Simulation summary

Crystal  Symmetry  System  Method  Remark  Result  experimental value
A15 Mo$_{3}$Ga  #223  neutral vacant Ga site, 32-atom host supercell  LAK  -  density of states within about 0.4 eV of the Fermi level 0.429 states/eV per atom  -
ThCr$_{2}$Si$_{2}$  #139  -  optB86b-vdW  -  density of states within about 0.4 eV of the Fermi level 0.837 states/eV per atom; largest spin moment on one atom 2.198 μB  ordered moment = 1.2 μB (for Cr, give or take 0.15, at 1.5 K, by neutron diffraction, on a powder)
MoS$_{2}$  -  nanosheet  HSE06@PBE  -  electron affinity 3.87 eV  -
InGa3Se4  P3m1  P substituting for Se (site 4 of 4), 1 in 16  HSE06  doubtful  net spin moment of the cell 0.500 μB; largest spin moment on one atom 0.111 μB  -
K$_{4}$HfZrF$_{12}$  #5  -  PBE  doubtful: it includes the strain energy of another functional's geometry  energy of mixing from K2HfF6 and K2ZrF6 in the C2/c structure 0.019 meV/atom  -
(11$\bar{2}$0)-oriented PbSnSSe surface  #160  8.4 Å thick film  HSE06@PBE  -  ionization energy 4.74 eV  -
Ga3Al2P4As  Cm  -  PBE  doubtful  mean electron mass 0.35 m_e  -
ordered Al$_{0.5}$In$_{0.5}$P  #8  -  PBE+D3  doubtful: it includes the strain energy of another functional's geometry  energy of mixing from InP and AlP in the P63mc structure 0.362 meV/atom  -
GdScSi2  Amm2  -  PBE  -  volume 20.3 Å³/atom  -
In4TeSeS2  Cm  -  rev-vdW-DF2  -  mean electron mass 0.09 m_e  -
TiHfCN  #160  Mo substitutional on Hf, site fraction 1/7  PBE  -  lattice constant a 3.141 Å; lattice constant c 15.37 Å; mean distance from the doped site to its 6 nearest neighbours 2.244 Å; change in volume per atom -1.206 %  -
ordered SnS$_{0.5}$Se$_{1.5}$  #156  -  PBE  -  calculated widest gap near the Fermi level 0.553 eV; calculated gap between filled and empty levels 0.553 eV  -
ordered Sn$_{0.25}$Si$_{0.75}$C  #8  -  PET-MAD-S 1.6 (machine-learned potential)  -  elastic Debye temperature 558.4 K  -
Ge4SSe3  Pm  -  LDA  -  energy of formation -0.26 eV/atom  -
(101)-oriented ordered Ba$_{0.5}$Sr$_{0.5}$Cl$_{2}$ surface  #123  4.1 Å thick film  HSE06@PBE  -  calculated smallest direct gap 6.266 eV  -
ordered Bi$_{2}$S$_{1.5}$Te$_{1.5}$  #12  nanosheet, N = 2 layers  LDA  -  electron affinity 5.23 eV  -
(110)-oriented L10 NiFe surface  #123  7.0 Å thick film  WC  -  net moment 1.66 μB/atom  -
WRu  #187  neutral vacant Ru site, Ru-rich limit, 36-atom supercell  PBE  doubtful: it includes the strain energy of another functional's geometry  defect formation energy 2.81 eV  -
Mg$_{2}$TiSnO$_{6}$  #146  -  PBEsol  -  mean electron mass 0.79 m_e  -
(111)-oriented face-centered cubic Ag surface  -  11.7 Å thick film  WC  doubtful: it includes the strain energy of another functional's geometry  surface energy 0.96 J/m2  Ag (Fm-3m): mean surface energy = 1.12 J/m² (polycrystal)
ScLuO$_{3}$  -  (001) surface slab, thickness: approx. 12 Å, indexing: ordered cell, substitution: S for outermost O  PBE  -  electron affinity 4.16 eV  -
AlBAsSb  #160  neutral vacant As site, 28-atom host supercell  r2SCAN  -  mean outward shift of the defect site's first shell of neighbours -0.664 Å; largest shift of a host atom 2.630 Å  -
LaPdRuSn2  I-4m2  -  PET-MAD-S 1.6 (machine-learned potential)  -  bulk modulus 86 GPa  -
Bi$_{3}$SbS$_{2}$TeSe$_{3}$  #8  -  r2SCAN+D3(BJ)  -  mean spacing of the layers 9.724 Å  -